Simulation summary

With DFT-PBEsol, we obtain for C3H9Br2ISe (C2/c) a direction-averaged optical dielectric constant of 3.287 and a direction-averaged n(0) of 1.813. Calculations on iron monosilicide (Pm-3m) with DFT-r2SCAN yield a unit-cell edge length a of 2.726 Å, a mass per unit volume of 6.877 g/cm3, an average distance from each atom to its closest neighbor of 2.361 Å, a minimum first-shell coordination distance d_min of Fe of 2.361 Å and a distance from Fe to its farthest first-shell neighbor of 2.361 Å. In the lab, FeSi (P213) shows a density of 6.1 g/cm³. In the lab, FeSi (Pm-3m) shows a = 2.77 Å (film, X-ray diffraction). With DFT-r2SCAN, we obtain for ZnCdGe2P2As2 (C2) (+4.5% shear strain between [010] and [100]) (remark: doubtful) an electron effective mass m* of 0.07 m_0. With DFT-PBEsol, we obtain for Pt4Co4Ga (I4/mmm) a V/N of 13.0 Å3/atom. With DFT-r2SCAN, we obtain for CaZn2O3 (I-4m2) an electron effective mass m* of 0.29 m_0. Calculations on Co2Ag3Al3 (P4/mmm) with r2SCAN+rVV10 (remark: doubtful) yield a V/N of 14.3 Å3/atom. Calculations on C4F6 (R-3m) (at 4.5 GPa) with r2SCANh yield a calculated minimum direct energy gap of 7.223 eV. With TASK, we obtain for GaB2P3 (Imm2) a calculated minimum direct energy gap of 1.284 eV. With HSEsol, we obtain for NbWNi2Rh2 (Imm2) an average DOS within approximately ±0.2 eV of the Fermi level of 0.792 states/eV per atom. With PET-OMat-S (machine-learned potential), we obtain for MnRuCo3Ni3 (Amm2) a bulk modulus B0 of 160 GPa. With mBEEF, we obtain for Sc4RuPd2Zn (R-3m) a V/N of 17.8 Å3/atom. Calculations on Sc6CrIr5 (Immm) (at 1.5 GPa) with MVS yield a calculated band-gap energy of 0.00 eV. With BLYP, we obtain for MgVRh2 (Fm-3m) a formation energy per atom of -0.52 eV per atom. With DFT (LDA), we obtain for HfMn2Hg3 (P4/mmm) an average DOS within approximately ±0.4 eV of the Fermi level of 0.727 states/eV per atom and a maximum atom-resolved spin moment of 3.619 Bohr magnetons. With SevenNet-l3i5 (machine-learned potential), we obtain for gadolinium oxide (P-4m2) a V/N of 16.6 Å3/atom. In the lab, Gd2O3 (Ia-3) shows a volume of 15.70 Å³/atom (diffraction). Calculations on mercury tungstate (Cmcm) with DFT (LDA) (remark: doubtful: it includes the strain energy of another functional's geometry) yield a relative total energy (I41/a phase taken as zero) of -4.88 meV atom⁻¹. Calculations on CAtN (R3m) with PET-MAD-S 1.6+D3(BJ) (machine-learned potential) (remark: without LO-TO splitting) yield a highest Γ-point phonon frequency of 2203 1/cm. Calculations on diiron silicide (P-62m) (at 1.5 GPa) with DFT-PBEsol yield a calculated band-gap energy of 0.00 eV. Calculations on YPd2Sn2 (P4/nmm) with PET-OMat-S (machine-learned potential) yield a lowest Γ-point phonon frequency excluding acoustic modes (imaginary reported as negative) of 30.37 1/cm. With DFT-PBEsol, we obtain for HgCdSTe (R3m) (+1% biaxial strain in the (0001) plane) (remark: without LO-TO splitting) a highest Γ-point phonon frequency of 256 1/cm. Calculations on Zr2WTi2C5 (R-3m) (at 12 GPa) with DFT-r2SCAN yield a V/N of 10.8 Å3/atom. Calculations on Sr2Pt3AuSn4 (P-4m2) with r2SCAN+rVV10 (remark: doubtful) yield an average DOS within approximately ±0.2 eV of the Fermi level of 0.384 states/eV per atom. With DFT-r2SCAN, we obtain for Y4Au3Zn (P4/mmm) an average DOS within approximately ±0.2 eV of the Fermi level of 0.540 states/eV per atom. With MACE-MPA-0 (machine-learned potential), we obtain for LaZrCo2Ge2 (P-3m1) a C44 of 55.22 GPa, a polycrystalline Poisson's ratio ν (Hill average) of 0.262, a polycrystalline P-wave velocity of 5.011 km/s, a polycrystalline transverse sound velocity of 2.845 km/s and a Debye temperature from elastic constants of 355.3 K.